rhombohedral Cd4HgSe2Te3 in R3m, no. 160 by Stillinger-Weber (force field) → VRH shear modulus G 21.82 GPa, VRH Young's modulus 56.60 GPa, C11 77.67 GPa, C12 31.79 GPa, C13 29.44 GPa, C33 81.25 GPa
L10 NbIr, under uniaxial strain of -1.5% in the [100] direction by DFT (r2SCAN) (remark: without LO-TO splitting) → maximum zone-center phonon frequency (no LO-TO splitting) 208 cm⁻¹
PbTe in P63/mmc, -1.6% uniaxial strain along [11-20] by DFT-PBEsol → strain energy 0.830 meV/atom, uniaxial stress σ (positive in tension) -0.512 GPa
monoclinic CdHgZn2Se4 in Cm, no. 8, under uniaxial strain of -2% in the [100] direction by PET-MAD-S 1.6+D3(BJ) (machine-learned potential) (remark: without LO-TO splitting) → maximum zone-center phonon frequency (no LO-TO splitting) 213 cm⁻¹
orthorhombic Hg3ZnSeTe3 in Pmm2, no. 25, (001)-plane biaxial strain: +2.4% by DFT-PBEsol → strain energy 4.512 meV/atom, average in-plane stress (σxx + σyy)/2 (tensile > 0) 0.936 GPa
Ga5As2Sb3 in I-4m2 by DFT (LDA) → mean atomic volume 25 Å³/atom
monoclinic VBiO5 in C2/c, no. 15, under biaxial strain of +1.5% in the (001) plane, other dimensions fixed by DFT-PBEsol (remark: doubtful) → average high-frequency dielectric constant 5.118, mean long-wavelength refractive index 2.262
orthorhombic WV3N4 in Cmm2, no. 35 by DFT (r2SCAN) → electron-phonon coupling strength λ 0.133, electron mean free path at room temperature 16.61 nm
rhombohedral In2Ga2BN5 in R3m, no. 160 by hybrid DFT (HSE06) (remark: doubtful: it includes the strain energy of another functional's geometry) → enthalpy of formation 0.0 eV atom⁻¹
Hg3S2Se in Cmc21 by DFT (r2SCAN) → min. optical phonon freq. at Γ (imag. as negative) 20.15 cm⁻¹, direction-averaged lattice contribution to the thermal conductivity at room temperature 0.507 W/(m·K), Tr(κL)/3 at room temperature with zero isotopic mass variance 0.508 W/(m·K)
tetragonal Ba4SSe3 in P4/mmm, no. 123 by GLLB-SC → hole effective mass (harmonic mean over directions) 0.611 m_0
monoclinic Au2Sc2SeS3 in Cm, no. 8 by hybrid DFT (HSE06) → calculated Eg 2.3 eV
trigonal Cd4Zn2Se5Te in P3m1, no. 156, at 1 GPa by HISS+SOC → calculated Eg 0.8 eV
tetragonal B3N2P in I-4m2, no. 119, (110)-plane biaxial strain: -0.75% by DFT (r2SCAN) (remark: without LO-TO splitting) → maximum zone-center phonon frequency (no LO-TO splitting) 1062 cm⁻¹
orthorhombic TaV2Si6 in C222, no. 21, using the TaNb2Si6 cell parameters by DFT (r2SCAN) → mean nearest-neighbor separation 2.562 Å, avg. NN distance at the V site (10 neighbors) 2.691 Å
lonsdaleite Si, (0001)-plane biaxial strain: +0.75% by DFT (LDA) → mean atomic volume 20 Å³/atom [measured: unstrained Si (Fd-3m): volume = 20.02 Å³/atom (diffraction)]
trigonal HfTi2S3Se3 in P3m1, no. 156 by PBEsol+SOC → electronic DOS in a window of about ±0.2 eV centered on the Fermi energy 0.224 states/eV per atom
orthorhombic Sr4Ir2Pt2C3N in Fmmm, no. 69 by PET-OMat-S (machine-learned potential) → enthalpy of formation -0.3 eV atom⁻¹
hexagonal TiNi6Si4 in P-6m2, no. 187 by DFT (LDA) → electronic DOS in a window of about ±0.4 eV centered on the Fermi energy 0.524 states/eV per atom
monoclinic BiTeBr in P2_1/m, no. 11 by r2SCAN+D3(BJ) → min. optical phonon freq. at Γ (imag. as negative) 29.40 cm⁻¹
tetragonal Ga2Te5 in I4/m, no. 87, (001)-plane biaxial strain: +2.4% by DFT (r2SCAN) → calculated Eg 1.4 eV [measured: Ga2Te5 (I4/m): smallest direct gap = 1.36 eV (film, optical absorption corrected for scattering)]
cubic PbTaO3 in Pm-3m, no. 221 by DFT (LDA) → mean atomic volume 13 Å³/atom
tetragonal RbAgTe in P4/nmm, no. 129 by PET-OMAD-S (machine-learned potential) → mean atomic volume 31 Å³/atom
tetragonal Pb4Sb2O in I4/mmm, no. 139 by DFT-PBEsol (remark: without LO-TO splitting) → maximum zone-center phonon frequency (no LO-TO splitting) 142 cm⁻¹